formula	symmetry	system	method	result	experiment
TiCoGa5	P4/mmm	-2% uniaxial strain along [001]	PBE	unit-cell edge length a 4.106 Å; c-axis length 6.374 Å; theoretical density 7.037 g/cm^3; mean NN distance 2.533 Å; distance from gallium to the closest atom in its first coordination shell 2.431 Å; first-shell Ga bond distance (max.) 2.903 Å	-
trigonal MgCdZnO₃	P3m1	-	PBEsol	unit-cell edge length a 3.348 Å; c-axis length 16.39 Å; theoretical density 5.221 g/cm^3; mean NN distance 2.016 Å	-
monoclinic selenium disulfide	C2	P1 order with 67% unlike pairs	PBE+D3(BJ)	unit-cell edge length a 7.132 Å; b-axis lattice constant 4.289 Å; c-axis length 4.660 Å; theoretical density 3.343 g/cm^3; mean NN distance 2.134 Å	-
NbHfS3Te	P3m1	at 0.5 GPa	r2SCAN+D3(BJ)	unit-cell edge length a 3.555 Å; c-axis length 12.30 Å; theoretical density 6.107 g/cm^3; mean NN distance 2.557 Å; mean distance d_avg of the 6 nearest atoms from the Nb site 2.509 Å	-
trigonal SnGe₃Si₈	P3m1	+2% uniaxial strain along [0001]	PBE	unit-cell edge length a 3.965 Å; c-axis length 19.94 Å; theoretical density 3.433 g/cm^3; mean NN distance 2.425 Å; distance from tin to the closest atom in its first coordination shell 2.530 Å; first-shell Sn bond distance (max.) 2.648 Å	-
rhombohedral K₄ZnP₂	R3̄m	+1.5% biaxial strain in the (0001) plane	PBEsol	unit-cell edge length a 5.661 Å; c-axis length 25.78 Å; theoretical density 1.975 g/cm^3; mean NN distance 2.816 Å; distance from zinc to the closest atom in its first coordination shell 2.196 Å; first-shell Zn bond distance (max.) 2.196 Å	unstrained K4ZnP2 (R-3m): a = 5.664, c = 26.101 Å (diffraction)
monoclinic CaMgCl₄	C2/m	+2% uniaxial strain along [010]	PBE+D3(BJ)	unit-cell edge length a 13.33 Å; b-axis lattice constant 3.913 Å; c-axis length 6.675 Å; theoretical density 2.277 g/cm^3; mean NN distance 2.556 Å; distance from chlorine to the closest atom in its first coordination shell 2.485 Å	-
monoclinic Pt₂Pd₂GeSi₃	Pm	at 15 GPa	r2SCAN	unit-cell edge length a 5.487 Å; b-axis lattice constant 3.485 Å; c-axis length 5.947 Å; theoretical density 11.10 g/cm^3; mean NN distance 2.407 Å; distance from platinum to the closest atom in its first coordination shell 2.397 Å	-
HfTiIr2Si4	Pm	-3% uniaxial strain along [010]	r2SCAN	unit-cell edge length a 4.722 Å; b-axis lattice constant 3.762 Å; c-axis length 6.553 Å; theoretical density 10.32 g/cm^3; mean NN distance 2.416 Å; distance from hafnium to the closest atom in its first coordination shell 2.467 Å	-
rhombohedral perovskite BiAlO₃	-	-2% biaxial strain in the (0001) plane	PBEsol	unit-cell edge length a 5.253 Å; c-axis length 13.36 Å; theoretical density 8.863 g/cm^3; mean NN distance 1.960 Å; distance from oxygen to the closest atom in its first coordination shell 1.861 Å; first-shell O bond distance (max.) 1.933 Å	unstrained BiAlO3 (perovskite, R3c): density 8.201 g/cm³ (from unit-cell volume); unstrained BiAlO3 (trigonal, R3c): a = 5.375, c = 13.393 Å
monoclinic Ba₃SrO₂I₄	Cm	-1.2% uniaxial strain along [010]	PBE	unit-cell edge length a 15.59 Å; b-axis lattice constant 6.734 Å; c-axis length 7.857 Å; theoretical density 4.725 g/cm^3; mean NN distance 2.893 Å; distance from oxygen to the closest atom in its first coordination shell 2.389 Å	-
triclinic sodium orthostannate	P1̄	+2% uniaxial strain along [001]	PBE	unit-cell edge length a 5.924 Å; b-axis lattice constant 5.934 Å; c-axis length 9.150 Å; theoretical density 3.228 g/cm^3; mean NN distance 2.154 Å; distance from oxygen to the closest atom in its first coordination shell 1.973 Å	-
orthorhombic LuMn₆Al₆	Immm	-	PBE	unit-cell edge length a 5.100 Å; b-axis lattice constant 8.467 Å; c-axis length 8.624 Å	-
cubic HfO2	Fm-3m	-	PBE	unit-cell edge length a 5.081 Å; theoretical density 10.66 g/cm^3; mean NN distance 2.200 Å	a = 5.125 Å (cubic), density 10.3 g/cm³ (fluorite, high-temperature phase)
monoclinic SrC₂N₂S₂	C2/c	-	PBEsol	unit-cell edge length a 9.955 Å; b-axis lattice constant 6.519 Å; c-axis length 8.011 Å; theoretical density 2.603 g/cm^3; mean NN distance 1.519 Å; angle β between the conventional lattice vectors a and c 90.54 degrees	a = 9.855, b = 6.629, c = 8.196 Å (diffraction, on the paper's own axes)
monoclinic Cu₂ZnV₃O₈	C2/m	-	PBE+U	unit-cell edge length a 10.38 Å; b-axis lattice constant 5.952 Å; c-axis length 5.987 Å; angle β between the conventional lattice vectors a and c 123.7 degrees	-